Computed values

We ran MACE-MPA-0+D3(BJ) (machine-learned potential) on HfVTi2O8 in Pmm2 and found that its wavenumber of the lowest-lying optical phonon at the Brillouin zone centre (negative if imaginary) is -122.0 cm^-1.
We ran DFT (PBEsol) on HfTa2Nb3C6 in Cm (+3% biaxial strain in the (100) plane) and found that its mean density of states in a window of roughly ±0.4 eV centred on EF is 0.331 states/eV per atom, its ΔE vs. the undeformed cell is 35.81 meV/atom and its half-trace of the in-plane stress tensor (compression negative) is 16.67 GPa.
When trigonal S3 Se1 Sn1 V1 in #156 is calculated with DFT-LDA, the ΔEf is -0.72 eV atom⁻¹.
We ran WC on 4H-SiC in #186 (pressure: 10 GPa) and found that its calculated electronic band gap is 2.16 eV. Measurements on SiC (4H, P63mc) at ambient pressure find a band gap of 3.2 eV (indirect).
When KNiF3 in I4/mcm is calculated with HSE06 hybrid DFT (remark: not the ground state), the largest on-site spin moment is 1.821 μB. When KNiF3 (perovskite, Pm-3m) is measured, the ordered moment is 2.2 μB (for Ni).
When orthorhombic Ca2 O9 Sr1 Ti3 in #38 (-1.5% axial strain in the [100] direction) is calculated with rigid-ion Morse (force field) (remark: doubtful), the cell volume per atom is 11.6 Å³/atom.
When tetragonal ordered PbZr0.5Ti0.5O3 in #87 is calculated with DFT (PBE) (remark: doubtful), the conduction-band effective mass is 0.82 m₀.
When tetragonal ZrO2 is calculated with r2SCAN meta-GGA (remark: doubtful), the cell volume per atom is 11.3 Å³/atom. As measured, it has a volume of 11.16 Å³/atom (diffraction).
We ran revPBE on hexagonal Te1 Zr1 in #187 (+1.5% equibiaxial strain in (0001), other strain components zero) and found that its mean carrier speed at the Fermi energy is 2.868 10⁵ m/s.
We ran r2SCAN+D3(BJ) on Sn2GeSiO8 in Cmm2 and found that its mh* (harmonic average over directions) is 1.514 m₀.
When CuBr in Pa-3 (at 2 GPa) is calculated with DFT (PBEsol), the wavenumber of the lowest-lying optical phonon at the Brillouin zone centre (negative if imaginary) is 54.43 cm^-1.
We ran rev-vdW-DF2 on hexagonal Al1 B3 N4 in #187 and found that its conduction-band effective mass is 0.69 m₀.
When tetragonal Au in #139 is calculated with DFT-LDA, the elastic constant C44 is 55.57 GPa.
When a sheet of As1 Fe2 I1 (uniaxial ΔL/L0 = +1% along the in-plane direction orthogonal to a shortest lattice vector) is calculated with PET-OMat-S (machine-learned potential), the ΔE vs. the undeformed cell is 0.311 meV/atom and the uniaxial stress (tension positive) is 0.308 N/m.
When rhombohedral Ga1 In1 O3 in #148 (-1.5% axial strain in the [11-20] direction) is calculated with DFT (PBE), the average Poisson strain is 0.519 %.
We ran DFT (PBEsol) on trigonal Mg1 O6 Zn5 in #164 (-1% axial strain in the [11-20] direction) and found that its calculated electronic band gap is 1.02 eV.
We ran DFT (PBE) on tetragonal Nb1 O6 Sr2 Zr1 in #123 (pressure: 3 GPa) and found that its calculated electronic band gap is 0.00 eV.
When monoclinic Au2 Co1 Cu1 in #12 ((100)-plane biaxial strain: +1%) is calculated with SevenNet-0 (machine-learned potential), the ΔE vs. the undeformed cell is 1.801 meV/atom and the half-trace of the in-plane stress tensor (compression negative) is 1.818 GPa.
When orthorhombic ordered Hf0.25Ti0.75Si in #47 (under +2.25% shear between [001] and [100]) is calculated with PW91, the mean density of states in a window of roughly ±0.2 eV centred on EF is 0.553 states/eV per atom.
When rhombohedral Au1 Fe1 O1 S1 in #160 ((0001)-plane biaxial strain: +1.2%) is calculated with rev-vdW-DF2 (remark: doubtful: the average over energy may be far from the value at the Fermi level itself, and can even change the other way), the mean density of states in a window of roughly ±0.2 eV centred on EF is 0.425 states/eV per atom, the mean carrier speed at the Fermi energy is 2.847 10⁵ m/s and the electron spin polarization in an energy window around EF is -28.29 %.
We ran RPBE on hexagonal Mn1 Na6 Te4 in #186 (ferromagnetic (0001) sheets with alternating magnetization) and found that its net spin moment is 0.00 Bohr magnetons per atom.
We ran DFT (PBEsol) on AuNbP2 in R-3m (on the lattice of AgNbP2) and found that its mean density of states in a window of roughly ±0.2 eV centred on EF is 0.417 states/eV per atom and its mean carrier speed at the Fermi energy is 3.611 10⁵ m/s.
We ran HSEsol on spinel CdCr2Se4 and found that its calculated electronic band gap is 1.26 eV. Measurements on CdCr2Se4 (Fd-3m) find a band gap of 1.3 eV (300 K).
We ran PBE+D3(BJ) on hexagonal ordered In0.5Ga0.5Te in #187 and found that its wavenumber of the lowest-lying optical phonon at the Brillouin zone centre (negative if imaginary) is 19.88 cm^-1.